Calculated properties

According to r²SCAN, FeCaON (C2) has a ΔH<sub>f</sub> of -1.42 eV/atom. According to r²SCAN, rubidium tetrafluoroborate (F-43m) has a mean atomic volume of 16.6 Å³/atom. Measurements on RbBF4 (Pnma) find a volume of 15.61 Å³/atom (diffraction). According to r2SCAN+U, Cr<sub>2</sub>Cs<sub>2</sub>OF<sub>5</sub> (Fmm2) has a mean atomic volume of 16.4 Å³/atom. According to PBE, Be<sub>2</sub>Co<sub>2</sub>Lu (I4/mmm) has a mass density of 8.20 g/cc, an energy above the convex hull of competing phases of 28 meV atom⁻¹, a crystal binding energy relative to isolated atoms of 4.57 eV/atom and a DOS(E<sub>F</sub>) of 0.39 per eV per atom. According to r2SCAN+rVV10, AuNa<sub>2</sub> (I4/mcm) has a bulk modulus of 28 GPa. At the r2SCAN+U level, Pd<sub>2</sub>FeO<sub>6</sub> (P2) (remark: the magnetic order is undecided) shows a largest site-resolved magnetic moment of 3.94 Bohr magnetons, a net magnetization of 0.11 T, a magnitude of the spin polarization at the Fermi level of 28 % and an energy of the lowest non-ferromagnetic order relative to the ferromagnetic state of -4 meV per magnetic atom. According to RPBE against the same mixture, Na2SO3 (P-3) (compare: mixture) has a RPBE formation energy with respect to the mixture of competing phases of 52 meV atom⁻¹. At the r2SCAN+U level, FeNF<sub>3</sub> (R-3m) shows a mass density of 3.00 g/cc and an energy above the convex hull of competing phases of 18 meV atom⁻¹. At the PBEsol+DMFT at 600 K with a fixed double counting, paramagnetic level, CuMnGe (F-43m) (double counting: fixed, kelvin: 600) shows a PM-state E<sub>gap</sub> (DMFT) of 0.0 eV, a largest long-lived local moment of the paramagnet along a single axis from dynamical mean-field theory of 3.6 Bohr magnetons and a max. local √⟨m_z²⟩ (DMFT) of 3.77 Bohr magnetons. At the r2SCANh level, Na2PdS2 (Cmc21) shows a ΔH<sub>f</sub> of -1.03 eV/atom. At the PBE level, WNaPN<sub>4</sub> (I-4) shows a mass density of 4.39 g/cc, an energy above the convex hull of competing phases of 75 meV atom⁻¹ and a crystal binding energy relative to isolated atoms of 5.30 eV/atom. At the r2SCAN+D3 level, PBr3Cl14 (R3) shows a ΔH<sub>f</sub> of -0.37 eV/atom. At the PBE level, skutterudite rhodium triphosphide shows a mass density of 4.97 g/cc, a crystal binding energy relative to isolated atoms of 4.66 eV/atom and a DOS(E<sub>F</sub>) of 0.07 per eV per atom. Experimentally, RhP3 (Im-3) has a density of 5.05 g/cm³ (skutterudite, 298 K, X-ray density). At the an optimally tuned hybrid level, olivine-type calcium thiosilicate shows a calculated band gap E<sub>g</sub> of 5.35 eV. According to r²SCAN, TlKO (C2/m) has a magnetic moment per atom of 0.00 μ_B/atom. According to r²SCAN, Mn<sub>2</sub>SrH<sub>6</sub> (I4<sub>1</sub>md) has a mean atomic volume of 10.1 Å³/atom. At the HSE06+D3 level, CdHg<sub>4</sub>O<sub>5</sub> (P1) shows a magnetic moment per atom of 0.00 μ_B/atom. According to r2SCAN+rVV10, CrTeBr (I41md) has a ΔH<sub>f</sub> of -0.73 eV/atom. According to PBE, Y2Co3 (Immm) has a mean atomic volume of 17.7 Å³/atom. At the r²SCAN level, AlNiO<sub>2</sub> (R-3m) shows a largest site-resolved magnetic moment of 1.03 Bohr magnetons, a net magnetization of 0.00 T, a magnitude of the spin polarization at the Fermi level of 0.0 % and an energy of the lowest non-ferromagnetic order relative to the ferromagnetic state of -2 meV per magnetic atom. At the HSE06 level, Hg<sub>2</sub>ICl (P3m1) shows a calculated smallest direct band-gap energy E<sub>g</sub>,dir of 1.99 eV. According to r2SCAN+U, MnSb2O6 (P-31m) has a mass density of 5.96 g/cc and an energy above the convex hull of competing phases of 27 meV atom⁻¹. At the PBE0 level, rutile PdF2 (P42/mnm) shows a ΔH<sub>f</sub> of -1.42 eV/atom. Measurements on PdF2 (P42/mnm) find a formation enthalpy of -495 kJ/mol (at 298 K, by solution calorimetry). According to r2SCAN+rVV10, AgCs<sub>2</sub>Cl<sub>3</sub> (Pnma) has a ΔH<sub>f</sub> of -1.79 eV/atom. At the r²SCAN level, chlorosodalite (Al<sub>3</sub>Na<sub>4</sub>Si<sub>3</sub>O<sub>12</sub>Cl) shows a magnetic moment per atom of 0.00 μ_B/atom. According to HSE06, GaKCs<sub>2</sub>Br<sub>6</sub> (Fm-3m) has a calculated band gap E<sub>g</sub> of 3.39 eV. According to r2SCAN+rVV10, chalcopyrite manganese germanium diphosphide has a largest site-resolved magnetic moment of 3.88 Bohr magnetons, a net magnetization of 0.00 T and an energy of the lowest non-ferromagnetic order relative to the ferromagnetic state of -212 meV per magnetic atom. At the PBE level, Zn<sub>2</sub>Mn (P6/mmm) shows a ΔH<sub>f</sub> of 0.03 eV/atom. According to r2SCAN+rVV10, cesium manganese bromide (P6<sub>3</sub>/mmc) has a ΔH<sub>f</sub> of -1.62 eV/atom. At the G₀W₀@r2SCAN level, ScLi<sub>3</sub>O<sub>3</sub> (Pm-3m) shows a smallest direct energy gap from single-shot GW with r²SCAN orbitals and eigenvalues of 4.10 eV and an energy difference between the lowest direct and fundamental quasiparticle gaps (G₀W₀, r²SCAN starting point) of 0.00 eV. According to PBE, AuSc<sub>4</sub>Te<sub>2</sub> (I4/mcm) has a largest site-resolved magnetic moment of 0.35 Bohr magnetons, a net magnetization of 0.16 T, a magnitude of the spin polarization at the Fermi level of 43 % and an energy of the lowest non-ferromagnetic order relative to the ferromagnetic state of 1.2 meV per magnetic atom. According to r2SCAN+rVV10, H<sub>30</sub>Si<sub>14</sub>C<sub>6</sub>O<sub>25</sub> (P-6) has a mass density of 1.54 g/cc, an energy above the convex hull of competing phases of 34 meV atom⁻¹ and a crystal binding energy relative to isolated atoms of 5.00 eV/atom.